Simulation summary

ZnPt2In in Pmm2, +1% biaxial strain in the (010) plane by AM05 (remark: without LO-TO splitting) → highest-frequency Γ mode without LO–TO splitting 201 1/cm
TiSnPtS6 in P3m1, +5.4% shear strain between [1-100] and [11-20] by HSE06+D3(BJ) → theoretical direct band gap 0.805 eV, strain energy Es 11.47 meV atom⁻¹, shear stress σs 3.527 GPa
MgCdZn2Te4 in Amm2, no. 38 by r²SCAN+D3(BJ) → static dielectric constant ε0 9.6
ScAuS2 in R-3m, no. 166 by DFT-PBEsol → bulk modulus B 70 GPa
In3GaP4 in Pmm2, no. 25 by r²SCAN+D4 → volume per atom 24.0 Å³/atom
β-indium monoselenide in P63/mmc, no. 194, -0.5% uniaxial strain along [11-20] by HSE06+D3 → volume per atom 30.2 Å³/atom
Nb2RuMo in Pmmm, no. 47 by DFT (LDA) → D(E) averaged from about 0.2 eV below to about 0.2 eV above EF 0.744 states/eV per atom, ⟨vF⟩ 4.258 10⁵ m/s
La2RhGa in Amm2, no. 38 by DFT-HSE06 → D(E) averaged from about 0.2 eV below to about 0.2 eV above EF 0.561 states/eV per atom, ⟨vF⟩ 3.898 10⁵ m/s
V in Im-3m, -1.5% uniaxial strain along [111] by r²SCAN+rVV10 → ⟨vF⟩ 4.151 10⁵ m/s, Drude plasma energy ħω_p averaged over directions 8.253 eV, Drude ħω_p (ab-plane component) 8.251 eV, intraband plasma energy for polarisation parallel to the c axis 8.257 eV, product of resistivity and electron mean free path, averaged over directions 3.507 10⁻¹⁶ Ω m², resistivity–mean free path product in the basal plane 3.484 10⁻¹⁶ Ω m² [observed: unstrained V (Im-3m): plasma energy = 4.92 eV (from infrared Drude fit, optical), plasma energy = 5.29 eV (from infrared Drude fit, optical), plasma energy = 5.2 eV]
Cs2MgPbSe4 in I-42m, no. 121 by DFT-HSE06 → theoretical direct band gap 2.120 eV
Y2Si in Cmcm, no. 63 by DFT-HSE06 → theoretical band gap 0.00 eV
InAl4Sb5 in Imm2, no. 44 by AK13 → theoretical direct band gap 1.861 eV
cesium lead bromide in Cmcm, no. 63, +3.6% biaxial strain in the (010) plane by DFT-r2SCAN → theoretical direct band gap 3.110 eV
zinc oxide in P3m1, no. 156, -1.2% biaxial strain in the (0001) plane by Tersoff (force field) (remark: without LO-TO splitting) → highest-frequency Γ mode without LO–TO splitting 675 1/cm [observed: ZnO (P63mc): highest zone-centre phonon = 552 cm⁻¹ (the silent B1 mode, at 10 K, by inelastic neutron scattering, on a single crystal)]
NiMoP2 in P63/mmc by SevenNet-l3i5 (machine-learned potential) → E_f -0.61 eV/atom
B5N3PAs in Imm2, no. 44, +4.5% biaxial strain in the (100) plane by DFT-r2SCAN (remark: without LO-TO splitting) → highest-frequency Γ mode without LO–TO splitting 978 1/cm
MgCd2SeTe2 in Cm, no. 8, at 8 GPa by DFT-PBEsol (remark: without LO-TO splitting) → highest-frequency Γ mode without LO–TO splitting 352 1/cm
PtCu2Al in F-43m, no. 216 by DFT-HSE06 → theoretical band gap 0.00 eV
Ti4CAs2N in P-3m1, no. 164 by r²SCAN+SOC → D(E) averaged from about 0.2 eV below to about 0.2 eV above EF 0.480 states/eV per atom
Ga2Se2Te in I41md, no. 109, +3% biaxial strain in the (100) plane by DFT-PBEsol → strain energy Es 7.905 meV atom⁻¹, average in-plane stress (tensile positive) 1.443 GPa
TaNb2C2 in R-3m, no. 166 by DFT-PBEsol → elastic constant C33 457.4 GPa, elastic constant C44 122.6 GPa, Drude plasma energy ħω_p averaged over directions 4.920 eV, Drude ħω_p (ab-plane component) 4.466 eV, intraband plasma energy for polarisation parallel to the c axis 5.721 eV, product of resistivity and electron mean free path, averaged over directions 12.74 10⁻¹⁶ Ω m²
TeO3 in Pnna by WC → volume per atom 13.0 Å³/atom [observed: TeO3 (R-3c): volume = 11.27 Å³/atom (diffraction)]
Si3CSn2 in Imm2, no. 44, +0.75% biaxial strain in the (100) plane by PET-OMAD-S (machine-learned potential) → strain energy Es 0.983 meV atom⁻¹, average in-plane stress (tensile positive) 1.028 GPa
CoBiS4 in C2/m, no. 12 by rVV10 → E_f -0.26 eV/atom
Zr3Sb in Pmmn, no. 59 by AM05 (remark: doubtful: it includes the strain energy of another functional's geometry) → E_f -0.43 eV/atom
SrGaTlS4 in P4/nbm by MACE-MPA-0 (machine-learned potential) → lowest zone-center optical phonon frequency (negative if imaginary) 33.02 1/cm
T′-La2CuO4 in I4/mmm, -2% biaxial strain in the (001) plane by DFT-r2SCAN → D(E) averaged from about 0.2 eV below to about 0.2 eV above EF 0.100 states/eV per atom, strain energy Es 12.14 meV atom⁻¹, average in-plane stress (tensile positive) -6.944 GPa
Mg2B2C in C2/m, no. 12 by MS1 (remark: doubtful) → E_f 0.31 eV/atom
BeO in P42/mnm, +4.5% uniaxial strain along [100], other dimensions held by DFT-PBEsol → lowest zone-center optical phonon frequency (negative if imaginary) 196.4 1/cm, ε∞ (isotropic average) 3.061, orientationally averaged refractive index in the long-wavelength limit 1.750 [observed: unstrained BeO (hexagonal, P63mc): refractive index = 1.72 (at 589 nm); unstrained BeO (wurtzite, P63mc): electronic permittivity = 3]
Ta2Au in P4/nmm by DFT-r2SCAN → E_f -0.13 eV/atom
WMoRhCu in Pmmm, no. 47 by DFT (LDA) → D(E) averaged from about 0.2 eV below to about 0.2 eV above EF 0.920 states/eV per atom, ⟨vF⟩ 3.707 10⁵ m/s
HgZnSSe in P63mc, no. 186 by DFT-r2SCAN → hole effective mass (harmonic mean over directions) 0.194 m₀